DFT results

- tetragonal Sr<sub>3</sub>HfSnO<sub>7</sub> (I4mm): GGA-PBEsol volume per atom 14.3 Å³/atom
- In2Al2N3As (Cm), +1.2% uniaxial strain along [010]: GGA-PBEsol volume per atom 15.4 Å³/atom
- Ga2SeS (P63mc), +0.75% biaxial strain in the (0001) plane: MACE-MPA-0+D3(BJ) (machine-learned potential) volume per atom 23.9 Å³/atom
- hexagonal LiRh (P-6m2), (0001) plane strained biaxially by -2%: GGA-PBEsol volume per atom 12.7 Å³/atom
- rutile TiO2 (P42/mnm), +2.4% biaxial strain in the (110) plane: GGA-PBE volume per atom 11.1 Å³/atom; vs measured: unstrained TiO2 (P42/mnm): volume 10.39 Å³/atom (diffraction)
- SnGeCO (P3m1): r²SCAN volume per atom 15.4 Å³/atom
- PtPb4 (P4/nbm): GGA-PBE volume per atom 28.2 Å³/atom; vs measured: volume 26.55 Å³/atom (diffraction)
- hexagonal PbZnBiCl (P-6m2): rev-vdW-DF2 volume per atom 27.9 Å³/atom
- cinnabar-type CdTe: bond-order (force field) volume per atom 30.5 Å³/atom; vs measured: CdTe (F-43m): volume 34.01 Å³/atom (diffraction)
- monoclinic Pt<sub>2</sub>CuAl<sub>5</sub> (Pm), (010) plane strained biaxially by +3%: GGA-PBEsol volume per atom 14.7 Å³/atom
- monoclinic TaMoS<sub>4</sub> (C2/m): PBE+D3(BJ) volume per atom 18.0 Å³/atom
- L21 VFe<sub>2</sub>Al, (110) plane strained biaxially by -2%: GGA-PBE volume per atom 11.4 Å³/atom